crystal; symmetry; method; remark; result; lab value
indium monotelluride-II; -; revPBE; -; cell volume per atom 32.0 Å³ per atom; volume 29.22 Å³/atom (diffraction)
PbSnSSe; R3m; r2SCAN+rVV10; doubtful: the gap is so narrow that the bands may be inverted; direction-averaged hole mass m_h (harmonic mean) 0.101 m_e; -